Calculated properties

- Be4NiTi (F-43m): r2SCAN meta-GGA mass density 4.10 g/cm³, energy relative to the most stable decomposition products 86 meV atom⁻¹, cohesive energy E_c 4.35 eV/atom, total DOS at the Fermi energy 0.07 per eV per atom
- CoLi2Si (F-43m): r2SCAN meta-GGA largest atomic magnetic moment 0.98 Bohr magnetons, magnetization 0.00 T, absolute spin polarisation at the Fermi level 0.0 %, FM stabilisation energy against the most favourable competing order -17 meV per magnetic atom
- Ca4Si3O11H2 (Ama2): r2SCAN meta-GGA (remark: without LO-TO splitting) top zone-centre optical mode 3767 cm^-1
- Li2Mg2S3 (R-3m): time-dependent r²SCAN position of the main maximum of −Im(1/ε) in TD-DFT 17.9 eV
- YAgS2 (I41md): r2SCAN meta-GGA electron density-of-states effective mass 0.29 m₀, smallest principal value of the conduction-band effective mass tensor 0.227 m₀, electron effective mass in the heaviest direction 0.342 m₀, energy of the next band above the CBM at the same k-point, relative to the CBM 0.31 eV, hole DOS mass 2.045 m₀, lowest hole effective mass in any crystal direction 0.42 m₀
- chalcopyrite zinc silicon arsenide (I-42d): r2SCAN meta-GGA calculated E_g (direct) 1.43 eV; vs lab value: smallest direct gap = 2.13 eV (300 K, A transition, electroreflectance)
- Sr6Pb2SnSe9 (Cm): r²SCAN+rVV10 formation enthalpy -1.78 eV/atom
- cesium tin fluoride (Cmcm): r²SCAN+rVV10 formation enthalpy -2.73 eV/atom
- Sn2AuP (R-3m): r²SCAN+rVV10, from the optical spectrum plasma frequency ω_p of the free electrons 7.38 eV
- VTiYO6 (P21/c): r2SCAN meta-GGA net magnetic moment μ 0.00 Bohr magnetons per atom
- Cd2La (P6/mmm): anisotropic Eliashberg theory in r²SCAN T_c (anisotropic Eliashberg, r2SCAN) 4.0 K
- In4PtSr (Cmcm): r2SCAN meta-GGA calculated bandgap 0.00 eV
- InMg4Li (Amm2): r2SCAN meta-GGA ρ(300 K) 7.5 uOhm cm
- Zn4Y2CaGe2 (P-3m1): r2SCAN meta-GGA V/N 20.7 Å3/atom
- lead metaniobate (P21/c): r2SCAN meta-GGA V/N 13.3 Å3/atom; vs lab value: PbNb2O6 (R3m): volume = 13.62 Å³/atom (diffraction)
- NbBiSe2 (P-6m2), wavelength: 633, thickness: 10: r²SCAN+rVV10 C* 7, planar-surface α_s 47 %, visible light transmittance of a 10 nm thick film 38 %, width of the photon-energy interval showing hyperbolic behaviour 0.51 eV
- SnSr3Se2S2 (Fmm2): HSE06 hybrid DFT net magnetic moment μ 0.00 Bohr magnetons per atom
- SnRuZr (P-62m), element: Sn: PBEsol, harmonic lowest non-acoustic phonon frequency at Γ using the PBEsol functional (negative values denote imaginary modes) 89 cm^-1, GGA-PBEsol frequency of the top Gamma-point phonon excluding the LO shift 226 cm^-1, PBEsol-calculated frequency of the lowest-lying cell-doubling phonon (negative for an unstable mode) 43 cm^-1, GGA-PBEsol frequency of the leading phonon instability (negative, 0 if absent) 0 cm^-1, maximum phonon frequency (PBEsol) 246 cm^-1, average phonon frequency (PBEsol) 152 cm^-1
- GaLaN2 (I-42d): r²SCAN+rVV10 min. optical phonon freq. (Γ point) 130 cm^-1, wavenumber of the highest vibrational mode at the Brillouin zone center with TO–LO splitting 670 cm^-1, mean polar phonon frequency 202 cm^-1
- YCu2H (P4/nmm): DFT (PBE) mass density 6.33 g/cm³, energy relative to the most stable decomposition products 84 meV atom⁻¹, cohesive energy E_c 3.69 eV/atom, total DOS at the Fermi energy 0.40 per eV per atom
- Cu3Sb (Fm-3m): r²SCAN, for the best-conducting or the mean polarisation (remark: above a zero of ε1 at 0.76 eV that is too damped to count) lowest plasmon energy (best-conducting or mean polarization) 13.60 eV
- Ti2ScNaO6 (Pmn21): HSE06 hybrid DFT (remark: without LO-TO splitting) top zone-centre optical mode 839 cm^-1
- Ga3CuP2S2 (Pmn21): r2SCAN meta-GGA net magnetic moment μ 0.00 Bohr magnetons per atom
- CaCN2 (R-3m): r2SCAN meta-GGA electron band mass 0.61 m₀